Calculations on Bi2MnFeO6 (R3) with GGA-PBEsol yield a V/N of 11.7 Å^3/atom.

With MACE-MPA-0 (machine-learned potential), we obtain for Mg$_3$Sb$_2$P$_4$ (P$\bar{4}$3m) a V/N of 25.5 Å^3/atom.

Calculations on BC8 Ge with GFN1-xTB (tight binding) yield a V/N of 22.6 Å^3/atom. When Ge (Fd-3m) is measured, the volume is 22.63 Å³/atom (298 K, diffraction).

With PET-MAD-S 1.6 (machine-learned potential), we obtain for TaPbSe2 (P-6m2) (-1% uniaxial strain along [11-20]) a V/N of 24.6 Å^3/atom. As measured, unstrained TaPbSe2 (P-6m2) has a volume of 23.96 Å³/atom (diffraction).